formula  symmetry  theory  vibrationally corrected r²SCAN volume at 300 K [Å³/atom]  expt.
YCoB4  Pbam  r²SCAN, at 300 K with vibrations  9.62  -
hexagonal Al1 Nb1 O3  #187  r²SCAN, at 300 K with vibrations  10.24  -
cubic Ge3 O8 Zn2  #212  r²SCAN, at 300 K with vibrations  10.77  volume 10.65 Å³/atom (diffraction)
rhombohedral Ba3 Pt1 Sr6  #166  r²SCAN, at 300 K with vibrations  55.73  -